First-principles data

AlAgS2 [No. 156], under +4.5% shear between [1-100] and [0001] / PBEsol (remark: doubtful) / electron band mass: 0.38 m0
NiAgAs [F-43m] / PBEsol / bulk modulus B: 125 GPa
Ag8Ta [No. 139] / SevenNet-0 (machine-learned potential) / G_VRH: 18.81 GPa / Young's modulus E in the Hill approximation: 53.06 GPa / elastic stiffness constant C11: 125.6 GPa / elastic stiffness constant C12: 83.14 GPa / elastic stiffness constant C13: 91.27 GPa / elastic stiffness constant C33: 108.0 GPa
Si3GeO8 [No. 121] / LDA / calculated min. direct gap: 4.203 eV
Mn3N [No. 182], (10-10)-plane biaxial strain: -1.6% / HSE06 / max. atomic spin moment m_s: 3.459 Bohr magnetons
TiVN2 [R-3m], +1.2% uniaxial strain along [11-20] / GFN1-xTB (tight binding) / atomic volume: 8 Å³ per atom
MgCdSeTe [No. 31] / r2SCAN / bulk modulus B: 44 GPa
Zr3TiC2Sn2 [P3m1] / WC / atomic volume: 17 Å³ per atom
BiO2 [No. 15], under biaxial strain of +3% in the (001) plane, other dimensions fixed / GW (G0W0 from r2SCAN) / calculated min. direct gap: 2.080 eV; vs expt.: unstrained BiO2 (monoclinic, C2/c): optical gap = 2.0 eV (powder, UV-Vis diffuse reflectance)
Co7Rh [No. 225] / MACE-MPA-0 (machine-learned potential) / atomic volume: 11 Å³ per atom
MgCoNi3O8 [R-3m] / r2SCAN+rVV10 / mean density of states in a window of roughly ±0.4 eV centred on E_F: 0.643 states/eV per atom
MoWSn2S8 [No. 156] / r2SCAN+D3(BJ) / atomic volume: 20 Å³ per atom
Mo5WTiTa [No. 107] / r2SCAN / mass per unit volume: 11.66 g/cm³ / average nearest-neighbor distance: 2.732 angstrom / lattice parameter a: 4.480 angstrom / lattice parameter c: 12.66 angstrom / average of the 8 shortest interatomic distances from the W site: 2.739 angstrom
CO2 [No. 64], at 2 GPa / r2SCAN+rVV10 / hole effective mass (harmonic mean over directions): 2.314 m0
PuIn2 [P6/mmm] / SevenNet-l3i5 (machine-learned potential) (remark: not the ground state; without LO-TO splitting) / highest Γ-point phonon frequency: 179 cm-1
SiS2 [No. 205] / r2SCAN+D3(BJ) / ΔE_f: -0.3 eV per atom; vs expt.: SiS2 (Ibam): formation enthalpy = -250 kJ/mol (298 K, thermochemical tables)
beta-SrGeP2O8 / r2SCAN / bulk modulus B: 88 GPa
Fe6SnSi [P4/mmm] / MACE-MPA-0 (machine-learned potential) (remark: without LO-TO splitting) / highest Γ-point phonon frequency: 323 cm-1
ZrSi5Ge6 [No. 156] / LDA (remark: doubtful: it includes the strain energy of another functional's geometry) / ΔE_f: 0.1 eV per atom
Ga5Cu2Ti [No. 139] / optB88-vdW (remark: doubtful: it includes the strain energy of another functional's geometry) / ΔE_f: -0.1 eV per atom
cinnabar-type HgSe / rev-vdW-DF2 / atomic volume: 26 Å³ per atom; vs expt.: HgSe (F-43m): volume = 27.98 Å³/atom (diffraction)
Rh3Co2 [R-3m] / MACE-MPA-0 (machine-learned potential) / elastic stiffness constant C44: 107.4 GPa / Hill-averaged Poisson ratio: 0.282 / longitudinal acoustic velocity (polycrystalline average): 6.174 km s⁻¹ / speed of sound (shear waves, polycrystal): 3.399 km s⁻¹ / Debye temperature derived from elastic moduli: 477.5 K
VWSSe2Te [No. 156] / SevenNet-l3i5 (machine-learned potential) (remark: doubtful: it includes the strain energy of another functional's geometry) / ΔE_f: -0.5 eV per atom
SnBaS3 [No. 63] / r2SCAN / atomic volume: 25 Å³ per atom